Simulation summary

According to r²SCAN, ZrGeO4 (space group I41/amd) has a stabilisation energy of the self-trapped hole relative to the delocalised hole of 0.50 eV and a self-trapped hole (STH) level above Ev of 1.63 eV.
According to r²SCAN, Pt4Al3Ge (space group R3) has a theoretical density of 13.12 g/cm3, an E_compound − E_competing phases of 82 meV per atom, an energy of cohesion of 5.54 eV atom⁻¹ and a DOS(EF) of 0.24 per eV per atom.
According to our DFT code (PBE), Ru Σ7(21-30) with two B has a grain boundary energy of -0.379 J/m^2, an embrittling energy of -0.353 eV per solute and an expansion normal to the grain boundary of 0.424 Å.
According to r²SCAN, CIPS (CuInP2S6) (space group Cc) has a net spin moment of 0.00 μB/atom.
At the GGA-PBE level, the (001) surface plane of Ir2SiB2 (space group I4/mmm) shows a surface energy per unit area of 1.21 J/m^2.
At the HSE level, CuI (space group Pbam) shows a theoretical minimum direct energy gap of 2.75 eV. Measurements on CuI (F-43m) find a band gap of 2.95 eV (298 K).
At the r²SCAN level, ScFe6B6 (space group Cmmm) shows a theoretical density of 6.12 g/cm3, an E_compound − E_competing phases of 130 meV per atom, an energy of cohesion of 5.62 eV atom⁻¹ and a DOS(EF) of 0.34 per eV per atom.
At the DFT code (PBEsol) level, InSe: monolayer InSe with 1 F and 2 O added, structure 8ac941 shows an energy referenced to the starting point of 0.12 eV.
At the r²SCAN level, CeNi2Si2 (space group I4/mmm) shows an average volume per atom of 15.4 Å³ per atom. In experiments on it, the volume is 15.49 Å³/atom (diffraction).
According to PBE phonon scattering with HSE06-matched bands in an energy-diffusion equation, 1.05 µm of GeSi, doped to 1e15 cm⁻³ has a drift velocity of electrons at breakdown of 0.795 10⁷ cm/s.
At the r²SCAN level, CuAlTe2 (space group I-42d) shows a theoretical density of 5.24 g/cm3, an E_compound − E_competing phases of -35 meV per atom and an energy of cohesion of 3.43 eV atom⁻¹. Experiment gives CuAlTe2 (I-42d) a density of 5.5 g/cm³ (chalcopyrite).
According to r2SCAN+rVV10, the (001) surface plane of ScZr2Po4Te2 (space group C2/m) has a surface energy per unit area of 0.19 J/m^2.
According to r²SCAN, RbLiTl2O4 (space group R3m) has a net spin moment of 0.00 μB/atom.
At the r²SCAN level, the (110) surface plane of cubic BaMoO3 shows a surface energy per unit area of 1.52 J/m^2.
According to G0W0 from r2SCAN, SrBNCl2 (space group R3m) has a G0W0-corrected r2SCAN minimum direct band gap of 7.07 eV and a r2SCAN-based G0W0 direct–fundamental gap difference of 0.98 eV.
At the GGA-PBE level, Ba4BiAs (space group P4/nmm) shows a theoretical density of 5.47 g/cm3, an E_compound − E_competing phases of 54 meV per atom, an energy of cohesion of 3.00 eV atom⁻¹ and a DOS(EF) of 0.58 per eV per atom.
At the r²SCAN level, NaIr2B2 (space group I4/mmm) shows a net spin moment of 0.00 μB/atom.
At the r²SCAN level, NbGaB (space group Cmcm) shows a theoretical density of 7.57 g/cm3, an energy of cohesion of 5.63 eV atom⁻¹ and a DOS(EF) of 0.366 per eV per atom.
According to r2SCANh, Er4Cu(C2O4)2(HPO3)4(OH)·7H2O (space group P1) has a theoretical density of 3.70 g/cm3.
According to VASP (PBEsol), GaAs with 1×10¹³ cm⁻³ Ge at +0.45% strain has an Eb of 22.3 meV, an rms radius r_rms of 4.24 nm and a freeze-out temperature Tf of 31.1 K.
According to r2SCAN+rVV10, CdBr2 (space group P-3m1) has a theoretical density of 5.25 g/cm3, an E_compound − E_competing phases of -110 meV per atom and an energy of cohesion of 2.48 eV atom⁻¹. As measured, CdBr2 (C19, R-3m) has a density of 5.192 g/cm³. As measured, CdBr2 (R-3m) has a cohesive energy of 2.25 eV per atom (heats of formation).
At the learned potential, on a structure that it relaxed and DFT didn't level, the (001) surface plane of Rh4Pt2AuBe3 (space group P4mm) shows a N adsorption energy from a machine-learned potential (geometry optimized with that potential, not DFT) of 0.78 eV, an O adsorption energy from a machine-learned potential (geometry optimized with that potential, not DFT) of 1.65 eV and a ΔΔE_ads(N − O) with both relaxation and energies from a machine-learning interatomic potential and no DFT relaxation of -0.87 eV.
At the r²SCAN level, Sr3Sn2O7 (space group I4/mmm) shows a shear elastic modulus of 82 GPa and a tensile modulus of 206 GPa.
At the r²SCAN level, TlBi(PO4)2 (space group I-4m2) shows a net spin moment of 0.00 μB/atom.